formula; symmetry; case; lab value; functional; remark; result
Ca3AsBiO7; I4mm; on the lattice of Ca3AsTaO7; -; BLYP; -; DOS within ~0.4 eV of EF 0.123 states/eV per atom
InGa₄AlP₆; R3; under biaxial strain of +2% in the (0001) plane; -; r2SCAN+D3(BJ); -; computed direct gap Eg,dir 1.405 eV
InGa₃AlAs₅; Imm2; using the InGa₃AlSb₅ cell parameters; -; PBE; -; "average nearest-neighbour interatomic distance 2.714 Å; mean As-site bond distance (CN = 4) 2.731 Å"
HfMoN2; P-3m1; +2% biaxial strain in the (11-20) plane; -; PBE; -; "a-axis length 2.997 Å; c-axis length 5.911 Å; density 11.11 g/cm3; average nearest-neighbour interatomic distance 2.250 Å; shortest bond length from Hf to its first coordination sphere 2.286 Å; distance from Hf to its farthest first-shell neighbor 2.294 Å"
MgCdS₂; R3m; under biaxial strain of -1% in the (0001) plane; -; PET-OMat-S (machine-learned potential); -; volume per atom 24.3 A^3/atom
Sb2V2P3Cl3; Pmm2; at 2 GPa; -; r2SCAN; -; "DOS within ~0.2 eV of EF 0.463 states/eV per atom; spin polarization P close to the Fermi level 57.35 %; highest spin moment of any atom 1.964 μB"
NiAs-type NbS; -; -; volume = 15.42 Å³/atom (diffraction); CHGNet 0.3.0 (machine-learned potential); -; volume per atom 15.8 A^3/atom
CdSn₅S₆; Pm; +1.5% (010) biaxial strain, out-of-plane dimension fixed; -; r2SCAN+rVV10; -; "harmonic average of the effective mass of holes over crystal directions 0.400 m0; strain energy per atom 2.075 meV/atom; average in-plane normal stress (+ tensile, − compressive) 0.891 GPa"
SnGe; F4̄3m; -; -; PBE; doubtful; DOS within ~0.2 eV of EF 0.055 states/eV per atom
CsRb₂CrF₇; P4/mbm; -; -; PBE+U; -; highest spin moment of any atom 2.000 μB
PbHgSSe; P3m1; -; -; PBE0; -; computed Eg 1.53 eV
Al₂AsSb; R3m; under biaxial strain of -1% in the (112̄0) plane; -; TPSS; -; volume per atom 26.1 A^3/atom